Benchmark for KGdS2 (R-3m)

Lattice constant c: calculated: PBEsol 21.74 Å | experiment: 21.901 Å (303 K, diffraction)
Volume: calculated: PBEsol 25.61 Å³/atom; PBE 26.83 Å³/atom; MACE-MPA-0 (machine-learned potential) 26.88 Å³/atom; HSE06 26.63 Å³/atom; SevenNet-0 (machine-learned potential) 26.89 Å³/atom; r2SCAN 26.5 Å³/atom; r2SCAN+rVV10 26.06 Å³/atom | experiment: 26.29 Å³/atom (293 K, diffraction); 26.20 Å³/atom (303 K, diffraction)
Lattice constant a: calculated: PBEsol 4.04 Å | experiment: 4.072 Å (303 K, diffraction); 4.075 Å (α-NaFeO2 type, X-ray diffraction)